Simulation summary

DFT (r2SCAN) predicts that In_{As}× (site 1 of 3) in monoclinic AlIn₅As₃Sb₃ in Pm (24-atom cell) has a mean radial displacement of the defect's first coordination shell (positive outward) of 0.107 Å and a largest atomic shift in the host crystal of 0.193 Å.

hybrid DFT (HSE06) predicts that Ca_{Sc} (next to 5 Cl and 1 Co) in rhombohedral CoSc₇Cl₁₂ in R3̄ (1 in 14) has a substitutional energy of -0.07 eV.

DFT (r2SCAN) predicts that a (112̄0)-oriented rhombohedral TlRbI₂ surface in R3m (14.7 Å film) has an ionization energy of 5.30 eV.

DFT (PBEsol) gives Ir_{Co} in Heusler AlCo₂Ti (1 in 16) an electronic density of states near the Fermi level (within about 0.4 eV) of 0.556 states/eV per atom, a spin polarization ratio near the Fermi energy of 38.92 %, a net magnetic moment of the simulation cell (spin only) of 7.821 Bohr magnetons and a largest local spin magnetic moment μ_spin of 0.648 Bohr magnetons.

r2SCAN+SOC predicts that V_{Zn}× (site 3 of 3) in orthorhombic Zn₅Ir₆Ge in Cmmm (36-atom cell) has an electronic density of states near the Fermi level (within about 0.4 eV) of 0.599 states/eV per atom.

DFT (r2SCAN) predicts that As_{O} (site 6 of 8) in triclinic TiLaNO₂ in P1 (12.5% As) has a lattice parameter a of 5.756 Å, a cell parameter along the b axis of 5.722 Å, a unit-cell parameter c of 8.179 Å, an average distance from the dopant site to its 2 nearest neighbors of 2.433 Å and a relative change in volume per atom of 9.039 %.

DFT (PBEsol) gives Na substituting for Cr in TaCr2 in Fd-3m (1 in 16) an electronic density of states near the Fermi level (within about 0.4 eV) of 0.827 states/eV per atom.

hybrid DFT (HSE06) gives Ge_{Ga} (next to 3 As and 1 Sb) in triclinic Al₂GaAs₂Sb in P1 (1 in 4) a calculated HOMO-LUMO energy gap ΔE_HL of 0.000 eV.

DFT (r2SCAN) predicts that a (0 1 0)-oriented triclinic Ni₂Ti₁₃ surface in P1̄ (12.8 Å film) has a mean nearest-neighbour distance of 2.542 Å, a film thickness (nucleus to nucleus) of 11.98 Å and a separation of the closest pair of atoms of 2.388 Å.

MACE-MPA-0 (machine-learned potential) gives V_{Bi}× (site 2 of 3) in orthorhombic Bi₃Ba₅O in Fmmm (36-atom cell, from the pure elements) a defect formation energy of 1.44 eV.

DFT (r2SCAN) gives tetragonal AcOBr in P4/nmm an atomic volume of 23.5 Å^3/atom. Measurements on it find a volume of 22.62 Å³/atom (diffraction).

HISS predicts that trigonal Sb₂Te₃ in P3̄m1 has a calculated E_g^dir of 0.703 eV.